Computed values

NiCuBi [Fm-3m] by r2SCAN+rVV10 => energy above the convex hull of competing phases 72 meV per atom, total density of states (TDOS) at EF 0.56 per eV per atom
Sr4Ce4O11(O2) [Pm] by r2SCAN => energy above the convex hull of competing phases 39 meV per atom
Mg2CdTe3 [Cc] by r2SCAN+rVV10 => volume 33.8 Å³ per atom
silver(I) tellurite [P21/c] by HSE06 => computed band gap 3.12 eV
MgScZr3CN4 [Imm2] by r2SCAN => modulus of rigidity 165 GPa, Young's modulus 396 GPa
MgGaAlSnO6 [Pna21] by r2SCAN => magnetic moment 0.00 μ_B/atom
SrFe2OS2(011) slab [Pmmn] by band alignment (HSE06, as a correction to r2SCAN+rVV10) => lowest barrier to carrier injection from silicon with the HSE06 hybrid functional -0.39 eV, energy barrier for hole transfer from silicon at the most stable face with the HSE06 hybrid functional -0.39 eV, ΔEc relative to Si (HSE06, lowest-energy surface) 1.72 eV
L12 MgAl3(221) slab by r2SCAN => surface energy σ 0.92 J/m²
AlB2-type chromium diboride [P6/mmm] by r2SCAN => modulus of rigidity 198 GPa, Young's modulus 461 GPa; vs measured: shear modulus 175 GPa (single crystal, 300 K, rectangular parallelepiped resonance), Young's modulus 540 GPa
AgSbSiO5 [Pnna] by r2SCAN => K0 98 GPa
Fe2Pt(103) slab [I4/mmm] by r2SCAN => electron work function 4.77 eV
Bi3PtGe2O11 [P222], point defect V_O^{×}, under oxygen-rich conditions by r2SCAN => ΔEf 0.55 eV
MnCr22VO72 [Pm] by r2SCAN+rVV10 => crystal density 3.03 g/cc, energy above the convex hull of competing phases 72 meV per atom, E_coh 4.73 eV per atom
Ga2Hf5N3(01-18) slab [R-3m] by r2SCAN => surface energy σ 1.92 J/m²
Cu7Al [Fm-3m] by r2SCAN => magnetic moment 0.00 μ_B/atom
Sc5Ti4N6 [P-1] by r2SCAN => magnetic moment 0.00 μ_B/atom